First-principles data

PdNi3 (#139), lattice fixed to that of Pt3Pd by GGA-PBEsol -> calculated energy gap 0.00 eV
ZnHgCd2S4 (#160), +3% uniaxial strain parallel to [1-100] by GW (G0W0 from r²SCAN) -> calculated energy gap 1.40 eV
Al2NP (#156), under an applied pressure of 4.5 GPa by GGA-PBEsol -> softest optical mode frequency at q = 0 (negative if unstable) 54.60 1/cm
In3RhGa2 (Immm), on the lattice of Mg3RhGa2 by GGA-PBEsol (remark: without LO-TO splitting) -> highest phonon wavenumber at q = 0 (without LO–TO splitting) 222 1/cm
Ta8ZrNb (P-1) by LAK (remark: doubtful: it includes the strain energy of another functional's geometry) -> alloy formation enthalpy from the I4/m parent compounds Ta4Nb and Ta4Zr 15.22 meV per atom
AlRhNi2 (#123) by HISS (remark: doubtful: it relaxed to a cell whose proportions differ from the given one's by over 8%) -> N(E) within ~0.2 eV of EF 0.262 states/eV per atom, spin polarisation near the Fermi level -28.93 %, max. atomic spin moment ms 0.889 Bohr magnetons
ZnMgBa6S8 (#155) by HISS+SOC (remark: without LO-TO splitting) -> highest phonon wavenumber at q = 0 (without LO–TO splitting) 451 1/cm
Na2TaBiO6 (Fm-3m) by GGA-PBEsol -> calculated direct gap Eg,dir 0.895 eV
FeScF6 (R-3) by r²SCANh -> net spin moment 0.62 μB/atom
Sn2Si3Ge3 (#6), +2% uniaxial strain parallel to [001] by r²SCAN -> E_strained − E_unstrained 3.922 meV per atom, uniaxial stress (tension positive) 2.498 GPa
In2Sb2SeSTe4 (Cm) by HSE06+D3(BJ) -> alloy formation enthalpy from the C2/m parent compounds InSbSeTe2 and InSbSTe2 4.049 meV per atom
AgScS2 (#156) by r²SCAN -> softest optical mode frequency at q = 0 (negative if unstable) 46.26 1/cm, mean clamped-ion dielectric constant 7.340, mean long-wavelength refractive index 2.709, birefringence Δn (ne − no) 0.073
hafnium diphosphide (HfP2) (#129) by LDA (remark: doubtful: it includes the strain energy of another functional's geometry) -> formation energy from the elements -1.02 eV/atom
NiMnTe4 (#10) by BEEF-vdW -> atomic volume 25.7 A^3/atom
SnTiCu2O6 (#25) by v2-sregTM (remark: not the ground state) -> max. atomic spin moment ms 0.649 Bohr magnetons
Os2SrO6 (#162) by GGA-PBEsol -> stiffness matrix element C44 37.98 GPa, VRH Poisson's ratio 0.341, longitudinal wave velocity of the polycrystalline aggregate 4.413 km s⁻¹, speed of sound (shear waves, polycrystal) 2.168 km s⁻¹, Debye temperature from elastic constants 302.6 K
In5Ge (Cmmm) by r²SCAN -> formation energy from the elements 0.11 eV/atom
SiSSe (Cmmm), at 8 GPa by r²SCAN+D3(BJ) -> atomic volume 19.7 A^3/atom
GaCuYCa (#216) by r²SCAN -> lattice parameter a 7.091 Å, density 4.885 g cm⁻³, average nearest-neighbor distance ⟨dNN⟩ 3.071 Å
PdScGe (#189), lattice fixed to that of TiPdGe by HSE -> calculated energy gap 0.00 eV; vs measured: unstrained PdScGe (P-62m): band gap 0 eV (a metal, no gap)
BiPdOs (#216) by HSE -> bulk elastic modulus 156 GPa
chalcopyrite MgSiP2 (I-42d), +0.75% shear strain between [100] and [001] by MACE-MPA-0 (machine-learned potential) -> E_strained − E_unstrained 0.169 meV per atom, tangential stress 0.344 GPa
Mo2VNb (#123) by GGA-PBEsol (remark: without LO-TO splitting) -> highest phonon wavenumber at q = 0 (without LO–TO splitting) 284 1/cm
Sr6As3P (Cm) by HSE (remark: doubtful: it includes the strain energy of another functional's geometry) -> alloy formation enthalpy from the P-3m1 parent compounds Sr3P2 and Sr3As2 1.916 meV per atom